potassium aurate (Cmcm) / DFT-r2SCAN / volume 19 Å³/atom; vs experiment: KAuO2 (Pmmm): volume 15.75 Å³/atom (diffraction)
B₄Ta₂Ti (Immm) / DFT-r2SCAN / shear modulus 238 GPa / Young's modulus 560 GPa
barite (barium sulfate) / evGW0 / theoretical band gap 9.9 eV
Bi₂Co₂O₉Sr₃ (C2) / r²SCAN+U / density 6.55 g/cm³
BGdOs₂Si₂ (P4/mmm) / DFT-PBE / largest atomic moment 6.85 μB / magnetisation 0.00 T / size of the spin polarisation at Fermi level 0.0 % / lead of parallel spins over the best other order -8 meV per magnetic atom
SrZrSiO5 (C2/c) / DFT-HSE06 / theoretical least direct gap 6.16 eV
Ag₁₇Sr₂ (R3̄m) / DFT-r2SCAN / volume 20 Å³/atom
Ni₂Sc₂SnTe (P4̄m2) / DFT-PBE / theoretical least direct gap 0.16 eV
BGa₂H₁₂Li₃ (P1) / derived from the RPA on formation and cohesion (on PBEsol's orbitals) / formation energy per H atom by the RPA -0.27 eV
InO₆Pb₂Sb (R3) / DD-r²SCANH with spin-orbit coupling / excess of the least direct gap over the band gap by DD-r2SCANH 0.89 eV
CuNi₄O₅ (I4/m) / r²SCAN+U / net moment 0.0 μB/atom
Cd₃K₅O₈Rb₅ (Cm) / DFT-r2SCAN / strongest infrared line 172 cm⁻¹ / strength of the strongest infrared line 902 km/mol per formula unit / strength per volume of all the infrared lines 17.67 km/mol per Å³ / share of the strongest infrared line in the strength of all 12 % / highest vibration at Γ, without the longitudinal shift 464 cm⁻¹
EuF₃Li (R3̄c) / r²SCAN+rVV10 / volume 11 Å³/atom
O₁₂Rb₃U₄ (P4mm) / r²SCAN+U / volume 17 Å³/atom
GaNi₃O₈RuZn (R3m) / r²SCAN+U / volume 10 Å³/atom
SrCoF6 (R-3m) / PBE+U / density 4.18 g/cm³
Cs₃Mn₂O₆ (R3m) / r²SCAN+U / energy of formation -1.7 eV/atom
thiophosphoryl fluoride (P3̄m1) / r²SCAN+D4 / density 1.86 g/cm³ / energy above competing phases 14 meV/atom
HgCdSiTe4 (I-4) / DFT-r2SCAN / volume 33 Å³/atom
Cl₆Gd₃N (P1̄) / r²SCAN+rVV10 / density 4.67 g/cm³ / energy above competing phases 26 meV/atom / cohesive energy 5.10 eV/atom
spinel cadmium aluminate / DFT-HSE06 / theoretical band gap 4.5 eV
Rb₂S₄SiZn (C2) / DFT-HSE06 / volume 29 Å³/atom
Ag₅RbS₃ (P4/nbm) / r²SCAN+rVV10 / density 6.48 g/cm³ / energy above competing phases 16 meV/atom / cohesive energy 3.24 eV/atom
F₆InLu (Imma) / DFT-r2SCAN / density 3.67 g/cm³ / energy above competing phases 64 meV/atom / cohesive energy 5.03 eV/atom
Cu3TiO4 (Pnnm) / DFT-r2SCAN / density 5.37 g/cm³ / cohesive energy 5.06 eV/atom
As₂O₆Pb (P3̄1m) / DFT-r2SCAN / shear modulus 62 GPa / Young's modulus 160 GPa
Ni₂O₅P (I4₁/amd) / r²SCAN+U / theoretical band gap 0.0 eV
RbNaSe3 (Cmc21), no spin / r²SCAN+rVV10 / theoretical least direct gap 1.31 eV
Al₂Er₃Ni₂Si₂ (Amm2) / DFT-r2SCAN (remark: 4f levels left out) / theoretical band gap 0.0 eV
Ta2W5Ni2 (I4/mmm) / DFT-r2SCAN / shear modulus 125 GPa / Young's modulus 325 GPa
o-FeLuO₃, compare: mixture / RPBE / volume in RPBE 11.50 Å³ per atom / formation energy in RPBE -2.216 eV per atom / largest moment on an atom in RPBE 3.60 μB; vs experiment: volume 10.94 Å³/atom (diffraction)
ISe₂Tl₅ (I4/mcm) / r²SCAN+rVV10 / density 8.54 g/cm³ / energy above competing phases -10 meV/atom / cohesive energy 2.84 eV/atom